DFT results

[PBE] Pb2BaF6 (P-3m1, trigonal): formation energy = -2.74 eV/atom
[r²SCAN] KHP2O6 (P1, triclinic): energy above competing phases = -26 meV/atom
[r2SCAN+rVV10] TaMn2RbS4 (Cm, monoclinic): net magnetic moment = 0.00 μB/atom
[r2SCAN+rVV10] tetragonal CsAuCl3 perovskite (I4/mmm): volume = 29.1 Å³/atom; vs observed: volume 30.49 Å³/atom (diffraction)
[HSE06] wolframite-type MoMnO4: calculated band gap = 2.81 eV
[BEEF-vdW] CsCuH2 (C2/c), compare: mixture: formation energy in BEEF-vdW = -0.115 eV per atom, spread of the formation energy over BEEF-vdW's ensemble = 0.102 eV per atom, spread of the energy above the mixture of its competing phases = 13 meV per atom, share of the ensemble in which it lies below the mixture of its competing phases = 68 %
[r²SCAN] AuCeSb (P63/mmc, hexagonal): formation energy = -1.02 eV/atom
[HSE06] AuNa2As (Cmcm, orthorhombic): calculated band gap = 0.69 eV
[r2SCAN+U] KVTcO5 (P21/m): net magnetic moment = 0.12 μB/atom
[PBE] Bi3AgTe2S3 (P3m1, trigonal): net magnetic moment = 0.00 μB/atom
[r²SCAN] InAgRb2F6 (C2/c, monoclinic): volume = 18.9 Å³/atom
[r2SCAN+rVV10] Al3Na2F11 (Cmcm, orthorhombic): volume = 11.7 Å³/atom
[PBE] CaMnSn (P4/nmm): formation energy = -0.30 eV/atom
[r²SCAN] Al2Mg3Y3Si (P-6, hexagonal): net magnetic moment = 0.00 μB/atom
[r2SCAN+rVV10] AgLuSe2 (I41/amd, tetragonal): calculated least direct gap = 2.53 eV
[r2SCAN+U] Mn3F8 (C2/m, monoclinic): volume = 13.1 Å³/atom
[r²SCAN] CeFe2Si2 (I4/mmm): density = 6.34 g/cm³, cohesive energy = 5.03 eV/atom, states at Fermi level = 0.86 per eV per atom
[r²SCAN] VTiS2 (P-3m1, trigonal), ISPIN = 1: shear modulus = 116 GPa, Young's modulus = 280 GPa
[r²SCAN] CaSiN2 (P212121, orthorhombic): density = 3.24 g/cm³, energy above competing phases = -68 meV/atom, cohesive energy = 5.53 eV/atom
[r²SCAN] MoBa3B2O9 (Cm, monoclinic): formation energy = -2.85 eV/atom
[r2SCAN+U+rVV10] MgMn3NCl5 (P-1): formation energy = -1.42 eV/atom
[r²SCAN] MoSiO4 (C2/m, monoclinic): volume = 10.5 Å³/atom
[r²SCAN] LiBO2 (Pna21, orthorhombic): calculated band gap = 8.78 eV; vs observed: LiBO2 (P21/c): optical gap 7.56 eV (vacuum-UV transmission cutoff)
[r2SCAN+U] FeF3 (C2221, orthorhombic): calculated band gap = 3.61 eV
[diffusion Monte Carlo on cohesion (with LDA's fixed nodes, against r2SCAN+rVV10)] Na3ScBr6 (P21/c): correction by diffusion Monte Carlo to the cohesive energy = -0.07 eV per atom
[PBE] Ba3Cu2ZnAs3 (P-62m): formation energy = -0.76 eV/atom
[r²SCAN] AlNaK2As2O6 (P-3m1, trigonal): density = 3.78 g/cm³, cohesive energy = 4.39 eV/atom
[r2SCAN+U] Mn9O10 (P2, monoclinic): density = 4.23 g/cm³, energy above competing phases = 147 meV/atom
[r²SCAN] NbZr3CeN5 (R3m, rhombohedral): formation energy = -1.75 eV/atom
[r²SCAN] Hf3SrO7 (Cm, monoclinic): net magnetic moment = 0.00 μB/atom
[r2SCAN+rVV10] TcPdBr6 (R3, rhombohedral): net magnetic moment = 0.12 μB/atom
[r²SCAN] Ba4CoFe3O11 (I4mm): formation energy = -2.19 eV/atom